Relaxed structures from a DFT study of Ru on Si's site in ZrSiO4 (I41/amd)

They can include metastable forms and reference structures, such as a clean host or a free molecule. Learned potentials proposed many of the starting structures, and made any amorphous part.

A periodic cell (O64RuSi15Zr16, charge +1, atomic moments summing to 0.9 μB), relaxed in r2SCAN with forces of up to 0.39 eV/Å left:
96
Lattice="6.6226 -6.6226 5.988 6.6226 6.6226 5.988 -6.6226 -6.6226 5.988" pbc="T T T"
O 0.284 0.279 1.081
O 1.232 -1.738 2.678
O -1.207 -1.609 2.65
Si 0.006 -1.665 3.736
Zr 3.244 1.655 3.728
O 3.376 -2.908 4.173
O 3.29 -0.452 4.155
O -0.012 -2.893 4.806
O 0.001 -0.453 4.818
Si 3.316 -1.673 5.231
Zr 0.013 -4.969 5.256
O -4.502 -4.971 5.602
O 2.292 -4.967 5.614
O 4.486 1.656 5.637
O -2.073 -4.966 5.675
O 2.051 1.654 5.673
O 4.9 -4.924 6.202
O 2.092 -1.674 6.298
O 4.534 -1.666 6.31
Si -3.313 -4.969 6.722
Zr -0.004 -1.661 6.718
Zr 6.622 -1.529 6.699
Si 3.282 1.655 6.727
Zr 6.628 4.873 6.704
Si 3.384 -4.959 6.814
O 0.017 -6.184 7.143
O 0.02 -3.76 7.137
O 6.997 -3.545 7.142
O 6.57 0.47 7.151
O 6.571 2.861 7.155
O -3.364 -6.184 7.797
O -3.374 -3.752 7.796
O 3.313 0.435 7.798
O 3.312 2.876 7.798
O 3.249 -6.188 7.859
O 3.229 -3.745 7.873
Ru 6.399 -4.92 8.034
Zr -3.319 -8.271 8.22
Zr 3.305 -8.276 8.233
Si -0.05 -4.97 8.216
Zr 3.303 -1.657 8.233
Si 6.588 1.667 8.242
O -1.229 -8.267 8.642
O 1.211 -8.288 8.644
O -1.232 -1.693 8.631
O 1.213 -1.667 8.635
O 5.42 -1.703 8.636
O 7.856 -1.547 8.671
O -1.288 -4.964 9.263
O 1.133 -4.971 9.323
O 5.393 1.656 9.324
O 7.819 1.658 9.298
O 7.743 -4.978 9.389
O 5.274 -5.004 9.464
Zr 9.872 1.657 9.643
Si -0.011 -8.286 9.711
Si -0.011 -1.676 9.694
Si 6.63 -1.642 9.727
Zr 3.327 1.657 9.704
Zr 3.169 -4.966 9.778
O 3.31 -9.5 10.144
O 9.903 -2.859 10.141
O 3.314 -0.435 10.142
O 3.291 -7.06 10.158
O 3.303 -2.874 10.162
O 10.006 -0.4 10.164
O -0.004 -0.447 10.747
O -0.005 -9.504 10.782
O -0.026 -7.049 10.775
O -0.021 -2.89 10.777
O 6.62 -2.867 10.796
O 6.607 -0.42 10.799
Zr 0.093 -11.619 11.104
Si 3.307 -8.281 11.22
Zr -0.079 -4.962 11.196
Si 3.312 -1.652 11.222
Si 9.937 -1.639 11.218
Zr 6.576 -4.973 11.258
O 2.011 -4.967 11.669
O 4.469 -4.967 11.668
O 4.521 -8.298 12.294
O 2.083 -8.24 12.284
O 2.086 -1.687 12.282
O 4.526 -1.634 12.299
O 8.713 -1.638 12.287
O 11.155 -1.649 12.295
Si 3.251 -4.966 12.715
Zr 6.618 -1.657 12.71
O 6.557 -6.199 13.157
O 6.557 -3.745 13.156
O 3.267 -6.183 13.789
O 3.266 -3.75 13.789
Zr 3.304 -8.284 14.21
Si 6.571 -4.972 14.21
O 7.832 -4.971 15.235
O 5.376 -4.971 15.337

A periodic cell (O168RuSi41Zr42, charge -2, atomic moments summing to 1.8 μB), relaxed in r2SCAN with forces of up to 0.11 eV/Å left:
252
Lattice="-13.2452 0 5.988 -6.6226 -13.2452 0 3.3113 3.3113 14.9701" pbc="T T T"
O -4.521 -8.285 0.306
Si -3.308 -4.966 0.747
O -6.957 -10.277 0.838
O -3.31 -6.187 1.818
O -3.305 -3.745 1.817
O -9.911 -12.802 1.85
Ru -6.631 -11.586 2.245
Si -6.621 -4.966 2.24
Zr -3.291 -1.64 2.246
O -5.411 -8.298 2.64
O -1.21 -1.632 2.641
O -7.855 -8.295 2.691
O -5.393 -1.649 2.672
O -12.041 -11.577 3.327
O -7.838 -4.959 3.317
O -5.399 -4.962 3.312
O -7.94 -11.254 3.651
Si -6.613 -8.291 3.733
Zr -9.929 -4.97 3.736
Zr -3.308 -4.965 3.731
Si -6.612 -1.652 3.743
Zr -9.899 -11.572 3.817
O -9.905 -2.878 4.142
O -10.021 -9.469 4.184
O -3.32 -7.051 4.172
O -9.929 -7.04 4.182
O -3.297 -2.88 4.171
O -3.3 -0.446 4.183
O -13.249 -9.492 4.82
O -13.241 -7.06 4.817
O -6.619 -7.045 4.791
O -6.612 -2.875 4.809
O -6.621 -0.436 4.818
O -6.517 -9.451 4.869
O -0.107 -0.482 4.87
Zr -13.253 -11.588 5.237
Zr -6.622 -4.968 5.232
Si -9.916 -1.671 5.229
Si -3.312 -1.663 5.248
Zr -6.632 -11.588 5.271
Si -9.951 -8.261 5.251
Zr -13.238 -4.97 5.252
O -17.735 -11.483 5.61
O -15.331 -11.584 5.686
O -11.19 -11.584 5.706
O -11.144 -4.965 5.663
O -8.708 -4.958 5.664
O -4.529 -4.965 5.658
O -2.086 -4.966 5.66
O -8.746 -11.648 5.809
O -15.335 -8.286 6.308
O -11.159 -8.254 6.339
O -8.72 -8.29 6.312
O -4.509 -8.253 6.345
O -11.125 -1.741 6.296
O -8.696 -1.655 6.298
O -4.537 -1.66 6.314
O -2.113 -1.68 6.345
Si -16.575 -11.579 6.744
Zr -13.251 -8.283 6.745
Zr -6.614 -8.281 6.731
Si -9.927 -4.962 6.738
Si -3.308 -4.965 6.726
Zr -6.625 -1.654 6.739
Zr -13.225 -1.612 6.669
O -19.539 -12.899 6.831
Si -9.992 -11.6 6.799
O -6.626 -6.188 7.15
O -13.252 -10.369 7.175
O -6.647 -10.352 7.196
O -13.246 -6.2 7.169
O -13.232 -3.763 7.154
O -6.621 -3.748 7.156
O -6.623 0.432 7.171
O 0.001 0.422 7.195
O -16.587 -10.376 7.838
O -9.927 -6.186 7.808
O -3.299 -6.182 7.8
O -9.919 -3.752 7.819
O -3.319 -3.749 7.802
O -9.955 0.423 7.785
O -9.987 -10.369 7.859
O -3.392 0.43 7.872
Si -13.26 -11.593 8.244
Si -6.633 -11.588 8.24
Zr -16.573 -8.292 8.233
Zr -9.936 -8.277 8.245
Zr -3.306 -8.273 8.242
Si -13.24 -4.968 8.229
Si -6.625 -4.971 8.223
Zr -3.319 -1.654 8.246
Zr -9.945 -1.643 8.232
O -14.473 -8.282 8.665
O -12.029 -8.279 8.673
O -7.849 -8.27 8.663
O -5.4 -8.272 8.667
O -7.842 -1.669 8.651
O -5.407 -1.662 8.664
O -1.225 -1.66 8.665
O -12.009 -1.639 8.681
O -14.465 -11.601 9.32
O -12.039 -11.586 9.322
O -14.461 -4.973 9.303
O -12.022 -4.982 9.306
O -7.839 -4.974 9.302
O -5.402 -4.975 9.288
O -1.232 1.648 9.316
O 1.22 1.666 9.298
O -18.566 -11.924 9.636
Si -13.254 -8.28 9.736
Si -6.627 -8.276 9.73
Zr -9.931 -4.967 9.726
Zr -3.306 -4.955 9.701
Si -6.631 -1.66 9.729
Si 0.003 -1.656 9.724
Si -13.252 -1.641 9.722
Zr -16.608 -11.606 9.798
Zr -3.329 1.657 9.759
O -3.303 -7.049 10.144
O -3.316 -2.862 10.143
O -16.569 -9.487 10.171
O -9.928 -9.495 10.177
O -9.932 -7.057 10.161
O -9.934 -2.897 10.169
O -9.852 -0.464 10.168
O -3.31 -0.43 10.176
O -13.245 -9.496 10.813
O -6.63 -9.502 10.794
O -13.25 -7.059 10.806
O -6.628 -7.055 10.8
O -13.245 -2.888 10.778
O -6.631 -2.881 10.796
O -6.624 -0.446 10.809
O -0.003 -0.438 10.797
Si -16.555 -8.269 11.236
Si -9.93 -8.271 11.239
Si -3.313 -8.27 11.219
Zr -13.239 -4.963 11.219
Zr -6.62 -4.972 11.217
Si -9.92 -1.673 11.234
Si -3.31 -1.656 11.233
Zr -6.631 1.652 11.22
Zr -0.007 1.651 11.217
O -11.152 -4.976 11.65
O -4.526 -4.914 11.603
O -2.079 -4.887 11.586
O -15.309 -11.594 11.688
O -8.712 -4.979 11.652
O -4.535 1.658 11.666
O -2.097 1.65 11.661
O -17.758 -11.53 11.792
O -15.327 -8.273 12.301
O -11.154 -8.272 12.305
O -8.713 -8.27 12.312
O -4.549 -8.258 12.264
O -8.711 -1.681 12.32
O -4.533 -1.659 12.299
O -2.086 -1.658 12.298
O -11.15 -1.644 12.295
Zr -13.241 -8.279 12.727
Zr -6.619 -8.29 12.729
Si -9.933 -4.973 12.722
Si -3.294 -4.914 12.661
Zr -6.621 -1.659 12.724
Zr 0.004 -1.657 12.721
Zr -13.257 -1.65 12.719
Si -3.313 1.656 12.735
Si -9.887 1.669 12.777
O -6.645 -10.392 13.117
O -13.232 -6.189 13.143
O -13.233 -3.746 13.135
O -6.644 -3.748 13.124
O -0.002 0.426 13.148
O -13.233 -10.369 13.155
O -6.608 -6.185 13.151
O -6.613 0.43 13.153
O -3.251 -6.159 13.651
O -16.477 -10.36 13.848
O -9.932 -10.366 13.801
O -9.936 -6.19 13.796
O -9.939 -3.752 13.791
O -3.31 -3.716 13.756
O -9.883 0.434 13.833
O -3.309 0.435 13.802
Zr -9.93 -8.276 14.231
Zr -3.312 -8.277 14.188
Si -13.233 -4.964 14.207
Si -6.637 -4.954 14.212
Zr -9.933 -1.663 14.226
Zr -3.31 -1.658 14.233
Si -6.606 1.653 14.221
Si -0.003 1.654 14.212
O -5.45 -8.386 14.592
O -14.459 -8.272 14.646
O -12.023 -8.28 14.648
O -12.02 -1.659 14.645
O -7.839 -1.672 14.648
O -5.405 -1.659 14.64
O -1.215 -1.648 14.644
O -7.855 -8.28 14.67
O -14.459 -4.962 15.266
O -12.019 -4.964 15.285
O -7.86 -4.97 15.279
O -5.429 -4.881 15.278
O -7.82 1.651 15.297
O -5.387 1.655 15.292
O -1.221 1.668 15.288
O 1.213 1.665 15.278
Zr -3.327 -5.009 15.645
Si -13.242 -8.279 15.72
Si -6.608 -8.288 15.728
Zr -9.929 -4.971 15.72
Si -6.619 -1.665 15.718
Zr -9.923 1.644 15.719
Zr -3.301 1.66 15.727
O -16.566 -9.499 16.149
O -9.939 -9.494 16.148
O -9.949 -7.058 16.145
O -9.934 -2.886 16.14
O -3.319 -2.859 16.131
O -9.929 -0.459 16.139
O -3.308 -0.423 16.149
O -13.242 -9.502 16.785
O -13.245 -7.05 16.778
O -6.607 -7.044 16.768
O -13.233 -2.874 16.785
O -6.627 -2.875 16.799
O -6.613 -0.438 16.78
Si -9.937 -8.274 17.225
Zr -13.233 -4.961 17.197
Zr -6.609 -4.98 17.218
Si -9.93 -1.671 17.217
Zr -6.613 1.655 17.208
O -11.146 -4.96 17.638
O -8.715 -4.958 17.633
O -11.163 1.574 17.588
O -8.712 1.601 17.603
O -4.52 1.664 17.64
O -15.323 -8.281 18.252
O -11.167 -8.277 18.288
O -11.153 -1.669 18.284
O -8.709 -1.667 18.285
Zr -13.25 -8.265 18.717
Si -9.927 -4.965 18.713
Si -9.946 1.601 18.66
O -13.222 -6.162 19.101
O -13.241 -3.738 19.133
O -6.635 2.872 19.138
O -9.991 2.851 19.644
O -9.931 0.402 19.751
Si -13.238 -4.965 20.199
O -12.024 -1.662 20.631

A periodic cell (O168RuSi41Zr42), relaxed in r2SCAN:
252
Lattice="-13.2452 0 5.988 -6.6226 -13.2452 0 3.3113 3.3113 14.9701" pbc="T T T"
O -4.529 -8.256 0.313
Si -3.309 -4.966 0.748
O -6.625 -12.883 0.941
O -6.626 -10.295 0.938
O -9.904 -12.803 1.831
O -3.313 -6.187 1.82
O -3.306 -3.746 1.82
Ru -6.628 -11.588 2.244
Si -6.621 -4.949 2.246
Zr -3.303 -1.651 2.246
O -7.837 -8.309 2.659
O -5.409 -8.308 2.658
O -5.397 -1.648 2.672
O -1.212 -1.625 2.66
O -12.05 -11.589 3.322
O -7.84 -4.958 3.317
O -5.401 -4.955 3.316
O -7.919 -11.589 3.551
Si -6.623 -8.288 3.739
Zr -9.932 -4.969 3.741
Zr -3.311 -4.965 3.74
Si -6.616 -1.653 3.744
Zr -9.988 -11.588 3.793
O -9.954 -9.495 4.178
O -9.925 -7.059 4.168
O -3.322 -7.057 4.165
O -9.922 -2.878 4.163
O -3.301 -2.874 4.166
O -3.331 -0.437 4.177
O -13.25 -9.507 4.815
O -6.624 -9.487 4.84
O -13.244 -7.071 4.814
O -6.623 -7.056 4.8
O -6.618 -2.873 4.814
O -6.624 -0.434 4.818
O 0.001 -0.446 4.84
Si -9.938 -8.275 5.245
Zr -13.244 -4.991 5.235
Zr -6.623 -4.966 5.234
Si -9.929 -1.659 5.235
Si -3.313 -1.658 5.244
Zr -13.267 -11.594 5.251
Zr -6.624 -11.589 5.331
O -17.774 -11.589 5.639
O -15.345 -11.591 5.68
O -11.181 -11.588 5.689
O -8.739 -11.586 5.739
O -11.154 -4.972 5.663
O -8.714 -4.965 5.664
O -4.532 -4.962 5.66
O -2.091 -4.964 5.66
O -15.338 -8.289 6.311
O -11.157 -8.271 6.318
O -8.719 -8.276 6.319
O -4.529 -8.279 6.315
O -11.149 -1.677 6.302
O -4.533 -1.662 6.316
O -2.094 -1.654 6.317
O -8.712 -1.647 6.312
Si -16.577 -11.589 6.74
Zr -13.247 -8.289 6.739
Zr -6.626 -8.273 6.736
Si -9.934 -4.965 6.736
Si -3.311 -4.963 6.73
Zr -13.242 -1.708 6.689
Zr -6.623 -1.657 6.739
Si -9.969 -11.586 6.774
O -13.247 -10.373 7.17
O -6.625 -10.364 7.192
O -13.247 -6.204 7.162
O -6.627 -6.186 7.153
O -13.244 -3.772 7.16
O -6.629 -3.747 7.156
O -6.624 0.432 7.17
O -0.001 0.431 7.192
O -16.595 -10.375 7.819
O -9.965 -10.363 7.839
O -9.935 -6.183 7.81
O -3.311 -6.183 7.8
O -9.937 -3.745 7.808
O -3.312 -3.745 7.804
O -9.972 0.442 7.82
O -3.343 0.436 7.837
Si -13.235 -11.593 8.239
Zr -16.562 -8.282 8.232
Zr -9.938 -8.274 8.24
Zr -3.31 -8.276 8.228
Si -13.245 -4.987 8.234
Si -6.627 -4.967 8.227
Zr -9.937 -1.651 8.233
Zr -3.313 -1.651 8.237
Si 0.002 1.656 8.258
O -12.03 -1.626 8.647
O -14.47 -8.285 8.66
O -12.029 -8.28 8.664
O -7.845 -8.273 8.659
O -5.404 -8.274 8.657
O -7.846 -1.654 8.658
O -5.406 -1.657 8.659
O -1.218 -1.658 8.658
O -14.45 -11.591 9.312
O -12.022 -11.589 9.317
O -14.465 -4.979 9.304
O -12.026 -4.979 9.305
O -7.845 -4.967 9.301
O -5.406 -4.968 9.294
O -1.221 1.656 9.32
O 1.229 1.656 9.313
O -18.579 -11.589 9.537
Zr -9.933 -11.585 9.747
Si -13.25 -8.282 9.733
Si -6.624 -8.277 9.729
Zr -9.935 -4.964 9.729
Zr -3.311 -4.956 9.712
Si -6.626 -1.653 9.73
Si 0.002 -1.656 9.73
Si -13.244 -1.645 9.729
Zr -16.509 -11.59 9.779
O -3.313 -7.051 10.138
O -3.312 -2.864 10.145
O -16.539 -9.495 10.163
O -9.931 -9.492 10.166
O -9.935 -7.054 10.158
O -9.943 -2.875 10.155
O -9.914 -0.439 10.164
O -3.308 -0.429 10.16
O -13.245 -9.499 10.808
O -6.626 -9.498 10.802
O -13.25 -7.061 10.803
O -6.627 -7.056 10.8
O -13.244 -2.877 10.789
O -6.628 -2.873 10.8
O -6.622 -0.435 10.804
O 0.002 -0.436 10.802
Si -16.555 -8.274 11.229
Si -9.935 -8.271 11.233
Si -3.316 -8.274 11.2
Zr -13.245 -4.968 11.223
Zr -6.624 -4.964 11.22
Si -9.93 -1.659 11.232
Si -3.309 -1.651 11.226
Zr -6.606 1.655 11.236
Zr 0.005 1.654 11.23
O -8.716 -4.965 11.648
O -4.535 -4.931 11.62
O -2.087 -4.931 11.62
O 2.094 1.619 11.631
O -17.752 -11.594 11.726
O -15.31 -11.593 11.674
O -11.154 -4.967 11.651
O -4.523 1.662 11.66
O -2.085 1.663 11.66
O -15.336 -8.269 12.302
O -11.154 -8.271 12.304
O -8.715 -8.27 12.306
O -4.541 -8.274 12.267
O -11.149 -1.657 12.305
O -8.71 -1.664 12.304
O -4.529 -1.647 12.297
O -2.088 -1.649 12.297
Zr -13.245 -8.278 12.726
Zr -6.63 -8.277 12.723
Si -9.934 -4.967 12.722
Si -3.311 -4.93 12.685
Zr -13.244 -1.66 12.725
Zr -6.62 -1.656 12.725
Zr 0.002 -1.657 12.72
Si -3.302 1.666 12.73
Si -9.898 1.652 12.759
O -6.617 -10.372 13.146
O -13.24 -6.186 13.144
O -6.622 -6.183 13.142
O -13.241 -3.747 13.141
O -6.628 -3.746 13.142
O -0.003 0.434 13.146
O -13.229 -10.369 13.155
O -6.606 0.434 13.153
O -3.312 -6.161 13.72
O -16.52 -10.368 13.819
O -9.928 -10.36 13.8
O -9.932 -6.187 13.795
O -9.931 -3.75 13.796
O -3.31 -3.72 13.772
O -9.896 0.428 13.823
O -3.304 0.445 13.798
Zr -3.316 -8.278 14.129
Zr -9.935 -8.274 14.226
Si -13.241 -4.967 14.215
Si -6.625 -4.965 14.216
Zr -9.929 -1.663 14.226
Zr -3.308 -1.635 14.216
Si -6.608 1.655 14.224
Si 0.002 1.653 14.219
O -14.465 -8.275 14.643
O -12.025 -8.275 14.647
O -5.416 -8.278 14.621
O -12.023 -1.66 14.647
O -7.835 -1.665 14.647
O -5.397 -1.656 14.645
O -1.217 -1.65 14.645
O -7.846 -8.276 14.66
O -14.462 -4.965 15.282
O -12.023 -4.966 15.29
O -7.841 -4.977 15.292
O -5.405 -4.947 15.283
O 1.221 1.634 15.286
O -7.825 1.653 15.296
O -5.39 1.656 15.297
O -1.215 1.667 15.294
Si -13.247 -8.278 15.716
Si -6.615 -8.278 15.721
Zr -9.931 -4.97 15.717
Zr -3.311 -4.914 15.667
Si -6.616 -1.661 15.718
Zr -9.919 1.644 15.719
Zr -3.304 1.665 15.722
O -16.558 -9.502 16.134
O -9.945 -9.494 16.148
O -9.946 -7.057 16.146
O -9.93 -2.886 16.142
O -3.309 -2.852 16.14
O -9.93 -0.452 16.142
O -3.308 -0.42 16.145
O -13.245 -9.498 16.788
O -13.247 -7.057 16.787
O -6.593 -7.064 16.802
O -13.242 -2.876 16.788
O -6.614 -2.88 16.792
O -6.616 -0.441 16.79
Si -9.953 -8.275 17.218
Zr -13.243 -4.965 17.208
Zr -6.618 -4.972 17.216
Si -9.931 -1.669 17.215
Zr -6.612 1.652 17.212
O -11.151 -4.973 17.638
O -8.711 -4.977 17.64
O -8.703 1.618 17.616
O -4.523 1.66 17.642
O -15.337 -8.274 18.254
O -11.17 -8.278 18.292
O -11.152 -1.672 18.286
O -8.71 -1.675 18.286
Zr -13.252 -8.278 18.711
Si -9.933 -4.979 18.71
Si -9.927 1.617 18.681
O -13.249 -6.184 19.131
O -13.237 -3.746 19.131
O -6.623 2.872 19.132
O -9.929 2.85 19.712
O -9.928 0.406 19.765
Si -13.242 -4.965 20.204
O -12.024 -1.662 20.633

A periodic cell (O168RuSi41Zr42, charge +2, atomic moments summing to 1.8 μB), relaxed in r2SCAN with forces of up to 0.13 eV/Å left:
252
Lattice="-13.2452 0 5.988 -6.6226 -13.2452 0 3.3113 3.3113 14.9701" pbc="T T T"
O -4.552 -8.307 0.334
Si -3.315 -4.973 0.751
O -6.996 -12.94 1.141
O -6.998 -10.24 1.133
O -9.905 -12.802 1.821
O -3.328 -6.195 1.821
O -3.314 -3.754 1.825
Ru -6.456 -11.587 2.1
Zr -3.315 -1.669 2.249
Si -6.625 -4.911 2.26
O -5.429 -8.344 2.651
O -7.852 -8.221 2.675
O -1.225 -1.714 2.677
O -5.405 -1.634 2.682
O -12.03 -11.588 3.331
O -7.845 -4.945 3.324
O -5.405 -4.944 3.324
O -7.769 -11.586 3.376
Zr -9.974 -11.588 3.737
Si -6.634 -8.281 3.749
Zr -9.937 -4.959 3.754
Zr -3.316 -4.964 3.752
Si -6.629 -1.644 3.751
O -9.927 -9.502 4.16
O -9.952 -7.059 4.168
O -3.337 -7.064 4.164
O -9.94 -2.853 4.176
O -3.322 -2.869 4.168
O -3.301 -0.428 4.163
O -13.272 -9.529 4.815
O -6.631 -9.518 4.809
O -13.252 -7.092 4.816
O -6.604 -7.062 4.817
O -6.624 -2.864 4.823
O -6.644 -0.419 4.822
O -0.004 -0.415 4.808
Si -9.938 -8.281 5.238
Zr -13.247 -5.021 5.225
Zr -6.624 -4.963 5.245
Si -9.948 -1.63 5.246
Si -3.31 -1.649 5.241
Zr -13.278 -11.599 5.272
Zr -6.613 -11.59 5.337
O -15.573 -11.591 5.625
O -8.73 -11.587 5.641
O -11.175 -11.59 5.662
O -11.162 -4.969 5.667
O -8.719 -4.964 5.666
O -4.534 -4.963 5.667
O -2.096 -4.964 5.664
O -18.187 -11.59 6.276
O -15.354 -8.306 6.313
O -11.161 -8.299 6.306
O -8.713 -8.275 6.304
O -4.538 -8.28 6.323
O -2.086 -1.655 6.308
O -11.168 -1.629 6.325
O -8.726 -1.635 6.318
O -4.535 -1.639 6.308
Si -9.941 -11.589 6.73
Zr -13.254 -8.3 6.738
Zr -6.623 -8.264 6.745
Si -9.94 -4.968 6.739
Si -3.314 -4.963 6.739
Zr -13.25 -1.808 6.726
Zr -6.626 -1.666 6.743
Si -16.644 -11.592 6.84
O -13.278 -10.393 7.157
O -6.619 -10.373 7.177
O -13.252 -6.225 7.161
O -6.627 -6.184 7.162
O -13.24 -3.807 7.164
O -6.626 -3.748 7.162
O -6.654 0.439 7.158
O 0.006 0.44 7.177
O -9.922 -10.369 7.798
O -9.939 -6.189 7.807
O -3.316 -6.181 7.813
O -9.949 -3.745 7.809
O -3.314 -3.74 7.809
O -3.299 0.437 7.798
O -16.49 -10.371 7.891
O -9.868 0.432 7.892
Si -13.207 -11.6 8.241
Zr -9.933 -8.28 8.228
Zr -3.307 -8.273 8.229
Si -13.25 -5.023 8.247
Si -6.626 -4.967 8.238
Zr -3.308 -1.648 8.232
Zr -16.549 -8.278 8.251
Zr -9.92 -1.662 8.255
Si 0.016 1.656 8.258
O -12.046 -1.595 8.642
O -14.466 -8.286 8.663
O -12.029 -8.301 8.652
O -7.838 -8.278 8.65
O -5.395 -8.276 8.67
O -7.838 -1.662 8.666
O -1.215 -1.656 8.659
O -5.402 -1.645 8.654
O -14.393 -11.596 9.349
O -11.98 -11.594 9.292
O -14.472 -4.989 9.308
O -12.029 -4.989 9.309
O -7.848 -4.962 9.306
O -5.407 -4.97 9.308
O -1.205 1.652 9.318
O 1.237 1.659 9.32
O -18.534 -11.589 9.407
Zr -9.904 -11.586 9.725
Si -13.242 -8.289 9.732
Si -6.624 -8.279 9.729
Zr -9.937 -4.973 9.733
Zr -3.316 -4.955 9.727
Si -13.251 -1.654 9.739
Si -6.614 -1.652 9.736
Si 0.001 -1.654 9.736
Zr -16.392 -11.592 9.803
O -9.928 -9.498 10.148
O -9.938 -7.06 10.147
O -16.548 -9.502 10.185
O -3.266 -7.052 10.158
O -9.952 -2.872 10.156
O -3.313 -2.868 10.155
O -9.919 -0.435 10.188
O -3.303 -0.427 10.151
O -13.24 -9.507 10.807
O -6.631 -9.497 10.806
O -13.244 -7.065 10.8
O -6.636 -7.059 10.804
O -13.223 -2.872 10.807
O -6.614 -2.873 10.806
O -6.612 -0.432 10.809
O 0.007 -0.438 10.811
Si -16.564 -8.271 11.24
Si -9.945 -8.278 11.216
Si -3.274 -8.275 11.21
Zr -13.246 -4.973 11.232
Zr -6.627 -4.961 11.226
Si -9.934 -1.664 11.246
Si -3.309 -1.645 11.223
Zr 0.014 1.651 11.236
Zr -6.563 1.653 11.255
O -17.748 -11.593 11.678
O -15.296 -11.591 11.693
O -11.156 -4.967 11.652
O -8.718 -4.966 11.65
O -4.535 -4.959 11.653
O -2.095 -4.953 11.65
O -4.502 1.665 11.652
O -2.07 1.669 11.656
O 2.1 1.65 11.663
O -15.34 -8.263 12.304
O -11.157 -8.278 12.293
O -8.727 -8.274 12.295
O -4.528 -8.276 12.252
O -11.155 -1.654 12.314
O -8.711 -1.67 12.311
O -4.525 -1.639 12.302
O -2.09 -1.643 12.299
Zr -13.248 -8.278 12.713
Zr -6.669 -8.278 12.697
Si -9.937 -4.965 12.723
Si -3.315 -4.95 12.718
Zr -13.241 -1.67 12.735
Zr -6.622 -1.656 12.727
Zr -0.001 -1.663 12.729
Si -3.286 1.678 12.726
Si -9.91 1.655 12.755
O -13.246 -6.187 13.146
O -13.249 -3.75 13.149
O -6.631 -3.746 13.146
O -13.221 -10.37 13.157
O -6.612 -10.368 13.155
O -6.623 -6.19 13.152
O -6.595 0.436 13.159
O -0.003 0.431 13.152
O -16.541 -10.367 13.815
O -9.922 -10.354 13.8
O -9.934 -6.184 13.796
O -3.316 -6.176 13.792
O -9.934 -3.749 13.8
O -3.307 -3.722 13.792
O -9.914 0.432 13.818
O -3.296 0.46 13.798
Zr -3.422 -8.275 14.083
Zr -9.945 -8.267 14.214
Si -13.248 -4.97 14.221
Si -6.631 -4.963 14.218
Zr -9.93 -1.661 14.229
Zr -3.31 -1.603 14.204
Si -6.608 1.657 14.23
Si 0.001 1.651 14.222
O -14.46 -8.279 14.631
O -12.017 -8.273 14.63
O -7.858 -8.277 14.649
O -5.434 -8.279 14.6
O -1.222 -1.655 14.646
O -12.025 -1.66 14.652
O -7.836 -1.654 14.651
O -5.393 -1.653 14.654
O -14.466 -4.964 15.296
O -12.031 -4.964 15.295
O -7.843 -4.973 15.3
O -5.403 -4.932 15.285
O 1.226 1.62 15.29
O -7.828 1.651 15.302
O -5.392 1.657 15.305
O -1.213 1.668 15.303
Si -13.239 -8.278 15.687
Si -6.636 -8.277 15.71
Zr -9.942 -4.967 15.714
Zr -3.324 -4.814 15.702
Si -6.617 -1.652 15.722
Zr -9.92 1.648 15.729
Zr -3.309 1.683 15.723
O -9.935 -9.488 16.15
O -9.936 -7.053 16.149
O -9.933 -2.885 16.147
O -3.302 -2.816 16.148
O -3.311 -0.396 16.148
O -16.508 -9.5 16.151
O -9.931 -0.443 16.154
O -13.228 -9.492 16.772
O -13.233 -7.064 16.771
O -6.595 -7.064 16.79
O -13.249 -2.875 16.798
O -6.621 -2.869 16.799
O -6.62 -0.435 16.8
Si -9.922 -8.27 17.212
Zr -13.258 -4.954 17.21
Zr -6.634 -4.95 17.215
Si -9.934 -1.666 17.218
Zr -6.623 1.643 17.217
O -11.172 -4.99 17.646
O -8.723 -4.988 17.646
O -8.707 1.644 17.645
O -4.54 1.677 17.655
O -15.328 -8.276 18.339
O -11.14 -8.277 18.297
O -11.152 -1.676 18.294
O -8.717 -1.673 18.294
Zr -13.189 -8.278 18.612
Si -9.948 -4.996 18.71
Si -9.925 1.641 18.715
O -13.31 -6.226 19.145
O -13.254 -3.77 19.144
O -6.681 2.913 19.149
O -9.924 0.411 19.785
O -9.929 2.867 19.788
Si -13.265 -4.994 20.212
O -12.024 -1.667 20.64
